crystal & symmetry & system & lab value & method & remark & result \\
\hline
Au$_3$Pd & P6$_3$/mmc & - & - & r²SCAN & - & ρ 17.17 g/cc; mean distance to the closest neighbouring atom 2.847 Å; cell length a 5.728 Å; cell parameter along the c axis 4.746 Å; average nearest-neighbor distance at the 12-coordinate Pd site 2.874 Å \\
Sc$_6$Sn$_2$C & P$\bar{3}$m1 & - & - & PBEsol & - & lowest q = 0 optical phonon frequency ν$_{opt}$ (minus sign if imaginary) 104.5 1/cm; ρ$_{ab}$ (phonon-limited, 300 K) 63.24 μΩ-cm; 300 K lattice-scattering resistivity along c 130.0 μΩ-cm; electron-phonon coupling constant λ 0.508; average distance an electron travels between collisions at 300 K 2.209 nm \\
CaMgAu2 & P4/mmm & - & - & vdW-DF & - & lowest q = 0 optical phonon frequency ν$_{opt}$ (minus sign if imaginary) 57.17 1/cm \\
La$_4$O$_2$TeS$_3$ & Cm & - & - & r²SCAN & - & hole conductivity effective mass (directional harmonic mean) 0.592 m0; maximum zone-centre vibrational frequency of the computational cell 448.2 1/cm; ΔH$_{mix}$ relative to La$_2$OS$_2$ (Ibam) and La$_2$OTe$_2$ (Ibam) 43.76 meV per atom \\
K$_4$IBrCl$_2$F$_4$ & Amm2 & - & - & LDA & - & conduction-band effective mass 0.99 m0 \\
AlB2-type scandium diboride & - & - & - & PBEsol & - & c-axis resistivity–mean free path product 10.95 10⁻¹⁶ Ω m² \\
scheelite-type CaMoO4 & I41/a & -1% uniaxial strain along [001] & unstrained CaMoO4 (tetragonal scheelite, I41/a): band gap = 3.79 eV (powder, UV-vis diffuse reflectance) & DD-r2SCANH & - & computed minimum direct energy gap 6.074 eV \\
BaSrPtO$_3$ & C2/m & - & - & r²SCAN & - & heat of formation -2.2 eV per atom \\
Tl$_2$ThSnS$_4$ & P2/m & - & - & OFR2 & - & computed band gap 0.9 eV \\
Rh$_2$NiSb & I4/mmm & - & - & SevenNet-l3i5 (machine-learned potential) & without LO-TO splitting & highest Γ-point phonon frequency 176 1/cm \\
MoSiGe & P3$_2$12 & (0001) in-plane biaxial strain of +1.5%, no out-of-plane cell relaxation & - & HSE06 & without LO-TO splitting & highest Γ-point phonon frequency 361 1/cm \\
Ga$_2$AlAs$_3$ & P3m1 & P = 1 GPa & - & HSE06 & - & computed minimum direct energy gap 1.769 eV \\
Si$_4$Se$_5$SO$_2$ & C2 & - & - & r2SCAN+D3(BJ) & - & average ε$_∞$ 4.689; isotropically averaged refractive index n(λ → ∞) 2.165 \\
L12 MnPt$_3$ & Pm$\bar{3}$m & - & - & PBEsol & without LO-TO splitting & highest Γ-point phonon frequency 210 1/cm \\
CaTiN2 & P4/nmm & on the lattice of CaHfN2 & - & PBEsol & without LO-TO splitting & highest Γ-point phonon frequency 717 1/cm \\
RbMgSbBr$_6$ & P312 & - & - & AM05 & doubtful & conduction-band effective mass 1.03 m0 \\